| compound | symmetry | system | functional | remark | V/N [A^3/atom] | experimental value |
|---|---|---|---|---|---|---|
| trigonal cadmium germanium nitride | P3m1 | biaxial ε_∥ = +1%, (10-10) plane | DFT (LDA) | - | 13.4 | - |
| orthorhombic HfSi2O6 | C222 | pressure: 2 GPa | r2SCAN+SOC | - | 16.5 | - |
| MoWSSe3 | P3m1 | - | GFN1-xTB (tight binding) | doubtful: it relaxed to a cell whose proportions differ from the given one's by over 8% | 18.7 | - |
| In2GaAlN4 | I-4 | +3% biaxial strain in the (001) plane | DFT-PBEsol | - | 13.2 | - |
| Mn2O3 | Ia-3 | -0.75% uniaxial strain along [001] | MACE-MPA-0 (machine-learned potential) | - | 11.2 | unstrained Mn2O3 (Ia-3): volume 10.43 Å³/atom (diffraction) |
| monoclinic Ta3VO10 | Pm | - | PET-OMAD-S (machine-learned potential) | - | 13.2 | - |
| GaGeSbTe4 | I-4m2 | - | DFT-PBE | - | 30.7 | - |
| monoclinic BaNCTeCl | P21/m | biaxial ε_∥ = +2.4%, (100) plane | DFT-PBE | - | 29.4 | - |
| orthorhombic Mg5ZnO6 | Cmmm | biaxial ε_∥ = -0.5%, (001) plane | PET-OMat-S (machine-learned potential) | - | 9.7 | - |
| orthorhombic ZrGe2SiO8 | Cmmm | - | DFT-PBE | - | 10.1 | - |
| trigonal In2GaAl3N6 | P31m | - | DFT-PBE | - | 12.5 | - |
| Fe2IrNi2 | R-3m | - | DFT-PBEsol | not the ground state | 11.6 | - |
| monoclinic CoNi5Al6 | P2/m | biaxial ε_∥ = -1.6%, (001) plane | EAM (force field) | - | 11.2 | - |
| orthorhombic HfWO5 | Pmn21 | pressure: 4 GPa | DFT-PBE | - | 14.2 | - |
| trigonal TiSiC2 | P3m1 | biaxial ε_∥ = +0.8%, (0001) plane | PET-OMAD-S (machine-learned potential) | - | 11.7 | - |
| tetragonal BaSrRuO4 | I4mm | - | DFT-PBEsol | - | 14.2 | - |
| trigonal InGa4AlN6 | P3m1 | -2% uniaxial deformation along [0001] | GFN1-xTB (tight binding) | - | 13.3 | - |
| trigonal InGa3Se2S2 | P3m1 | pressure: 1.5 GPa | PBE+D3(BJ) | - | 23.3 | - |
| orthorhombic Sr2HfTiO6 | Amm2 | biaxial ε_∥ = -1%, (001) plane | DFT-PBE | - | 13.3 | - |
| hexagonal LaFe3Si2 | P6/mmm | - | DFT-PBE | - | 15.0 | - |
| NiFe | Pm-3m | - | DFT-PBE | - | 11.6 | NiFe (P4/mmm): volume 11.49 Å³/atom (diffraction) |
| monoclinic Co4B3 | C2/c | +0.5% uniaxial deformation along [001] | DFT-PBE | - | 8.3 | - |
| A-type lutetium oxide | - | - | optB88-vdW | - | 13.0 | Lu2O3 (I213): volume 14.02 Å³/atom (diffraction) |
| W2MoN3 | R3 | +0.8% biaxial strain in the (0001) plane | PET-MAD-S 1.6 (machine-learned potential) | - | 11.9 | - |